DFT results

Within r2SCAN+rVV10, C2H10CdCl4N2 [P21/c] is found to have a volume of 12.0 Å³/atom. Experimentally, C2H10CdCl4N2 (P21/c) has a volume of 12.13 Å³/atom (298 K, diffraction). LiLa2US6 [P21/c] was studied in r2SCAN, where its volume equals 23.7 Å³/atom. Within r2SCAN+rVV10, Br4PdRbTl [Pmmm] is found to have a volume of 34.6 Å³/atom. C9H6N2OS2 [P-1] was studied in r2SCAN+rVV10, where its volume equals 11.1 Å³/atom. Experimentally, it has a volume of 11.80 Å³/atom (293 K, diffraction). Within r2SCAN+U, NaBaFeCmO6 [F-43m] is found to have a volume of 13.4 Å³/atom. Within r2SCAN, Al2Rh3V [P4/mmm] is found to have a volume of 13.4 Å³/atom. Within r2SCAN, InLa5Sn2 [I4/mcm] is found to have a volume of 33.1 Å³/atom. F6Mg2NaTl [P4/mmm] was studied in r2SCAN, where its volume equals 12.7 Å³/atom. Within r2SCAN, AgAu6Ba2Ga [R-3m] is found to have a volume of 25.4 Å³/atom. CaCu2LaO5 [P4/mmm] was studied in r2SCAN, where its volume equals 11.5 Å³/atom. BiEr3Na4S8 [R-3m] was studied in r2SCAN, where its volume equals 22.6 Å³/atom. Pt5Ru [P4/mmm] was studied in r2SCAN, where its volume equals 15.0 Å³/atom. Within r2SCAN+rVV10, AsBr3Zn3 [Pm] is found to have a volume of 26.6 Å³/atom. Within r2SCAN+U, CsF6NaPu [P-31c] is found to have a volume of 22.2 Å³/atom. Within r2SCAN, Pd15SbZn4 [P4/mmm] is found to have a volume of 14.9 Å³/atom. Within r2SCAN, HfSb2 [P4/nmm] is found to have a volume of 24.2 Å³/atom. In the lab, HfSb2 (Pnnm) shows a volume of 24.00 Å³/atom (diffraction). Within r2SCAN+rVV10, BrInO [Pmmn] is found to have a volume of 21.2 Å³/atom. Within r2SCAN, CdTi [P4/nmm] is found to have a volume of 18.8 Å³/atom. Experimentally, CdTi (P4/nmm) has a volume of 18.88 Å³/atom (diffraction). GeLa2S5 [Pbam] was studied in r2SCAN, where its volume equals 21.9 Å³/atom. Experimentally, GeLa2S5 (P21/c) has a volume of 23.47 Å³/atom (diffraction). Within r2SCAN, Ca2In2Mg [C2/m] is found to have a volume of 29.1 Å³/atom. BaInTaO5 [C2/c] was studied in r2SCAN, where its volume equals 15.7 Å³/atom. CdHgRb2Sb2 [P-6m2] was studied in r2SCAN+rVV10, where its volume equals 36.2 Å³/atom. Within r2SCAN+rVV10, C15H12MoN2O6 [P-1] is found to have a volume of 9.9 Å³/atom. Within r2SCAN, La2ZrPt4Ga3 [P-4m2] is found to have a volume of 20.3 Å³/atom.